Calculated properties

## Sn₂CuAu (Imm2, #44)
PBEsol results
formation enthalpy: -0.1 eV atom⁻¹

## MoSSe, freestanding sheet, +3.6% uniaxial strain along the shortest lattice vector, other dimensions fixed
GFN1-xTB (tight binding) results
calculated direct gap Eg,dir: 1.167 eV

## BiKO₂ (R3̄m, #166)
PBE+D4 results
formation enthalpy: -1.4 eV atom⁻¹

## SiSn (Fmmm, #69), (010) in-plane biaxial strain of -3.6%, no out-of-plane cell relaxation
PET-OMat-S (machine-learned potential) results
lowest optical phonon frequency at Γ (imaginary shown as negative): 57.66 1/cm

## ZrTi₂PbO₆ (P4/mmm, #123)
PBEsol results
calculated electronic band gap: 0.0 eV

## α-cristobalite SiO2 (P41212)
non-SCC DFTB (tight binding) results
total energy with respect to the P63/mmc structure: -26.92 meV/atom

## Li3Pt (Fm-3m)
PBE results
average volume per atom: 14 Å3/atom

## YAlO₃ (P3m1, #156)
LDA results
hole effective mass (harmonic mean over directions): 1.303 m_0

## 3C-SiC (F-43m), +0.5% biaxial strain in the (001) plane
PBEsol results
lowest optical phonon frequency at Γ (imaginary shown as negative): 779.8 1/cm

## Co2PCl (R3m), at 1 GPa
rev-vdW-DF2 results
a: 3.410 Å
lattice constant c: 19.20 Å
mass per unit volume: 4.748 g cm⁻³
average nearest-neighbor distance: 2.198 Å
shortest center-to-vertex distance in the Cl coordination polyhedron: 2.329 Å
longest center-to-vertex distance in the Cl coordination polyhedron: 2.329 Å

## Ti₂SSe₃ (P3m1, #156)
optB88-vdW results
remark: doubtful
electronic DOS in a window of about ±0.2 eV centered on the Fermi energy: 0.217 states/eV per atom

## sodium thioantimonite (Na₃SbS₃) (R3c, #161), 4 GPa
PBEsol results
average volume per atom: 20 Å3/atom

## SnWO5 (Cc), -1% uniaxial strain along [010]
PBEsol results
calculated direct gap Eg,dir: 1.690 eV

## pre-perovskite lead titanate (I4/m, #87)
r2SCANh results
calculated electronic band gap: 3.5 eV

## Hg₇S₆Se (R3m, #160)
SevenNet-l3i5 (machine-learned potential) results
remark: without LO-TO splitting
top zone-centre optical mode: 269 1/cm

## Bi₂ZnSr₂ (Ibam, #72), ε_[001] = +2.4%, uniaxial
r2SCAN results
remark: doubtful
electronic DOS in a window of about ±0.2 eV centered on the Fermi energy: 0.038 states/eV per atom

## HgCd₅Te₆ (P3m1, #156)
PET-OMat-S (machine-learned potential) results
Voigt–Reuss–Hill shear modulus: 12.86 GPa
E_VRH: 34.01 GPa
C11: 50.72 GPa
C12: 26.44 GPa
C13: 18.75 GPa
C33: 57.94 GPa

## CrV₄N₅ (I4/m, #87)
SevenNet-l3i5 (machine-learned potential) results
C44: 22.98 GPa
Poisson's ratio (Hill): 0.395

## rock-salt sodium bromide, +1.5% biaxial strain parallel to (111)
PBEsol results
calculated direct gap Eg,dir: 3.821 eV
experimental value: unstrained NaBr (NaCl structure, Fm-3m): band gap 7.5 eV (approximate value)

## scandium aluminate (ScAlO₃) (R3̄c, #167)
PBEsol results
lowest optical phonon frequency at Γ (imaginary shown as negative): -203.7 1/cm
mean electronic dielectric constant ε∞: 4.617
n∞ (orientational average): 2.149
birefringence n∥ − n⊥ relative to the optic axis: -0.087

## cobalt aluminate spinel
PBEsol results
remark: not the ground state
average volume per atom: 9 Å3/atom

## Zn₃CdO₄ (P4̄m2, #115)
LDA results
calculated electronic band gap: 0.3 eV
experimental value: Zn3CdO4 (alloy, P63mc): band gap 2.46 eV (film, near-band-edge luminescence)

## AlAg (Pmmn, #59), (010) in-plane biaxial strain of +2.4%, no out-of-plane cell relaxation
PET-MAD-S 1.6 (machine-learned potential) results
lowest optical phonon frequency at Γ (imaginary shown as negative): 84.90 1/cm

## cubic barium titanate (Pm3̄m, #221), -3% biaxial strain parallel to (001)
r2SCAN results
electron band mass: 0.60 m_0
experimental value: BaTiO3 (P4mm): electron mass 6.5 m_e (n-type)

## Co₄NbTa (R3̄m, #166), ISPIN = 1
PBEsol results
a: 4.703 Å
lattice constant c: 23.05 Å
mass per unit volume: 11.50 g cm⁻³
average nearest-neighbor distance: 2.485 Å

## Bi2P2SeTe2S3, sheet
PBE results
remark: doubtful
ionization potential: 5.3 eV

## copper(I) fluoride (CuF) (P6₃mc, #186)
HSE06 results
calculated electronic band gap: 1.6 eV

## HfTiNb2Si4 (Pmmm)
rev-vdW-DF2 results
electronic DOS in a window of about ±0.2 eV centered on the Fermi energy: 0.521 states/eV per atom

## TaSc (P4/mmm, #123)
PBEsol results
calculated electronic band gap: 0.0 eV

## V2CO (R-3m), at 1.5 GPa
PBEsol results
density of states at the Fermi energy: 0.511 states/eV per atom
average band velocity magnitude at EF: 4.285 10⁵ m/s

## Al₂NP (P3m1, #156)
PBE+D3(BJ) results
formation enthalpy: -0.5 eV atom⁻¹

## YLaH₆O₆ (P6̄, #174), +1.2% biaxial strain parallel to (0001)
HSE06@PBE results
calculated direct gap Eg,dir: 5.475 eV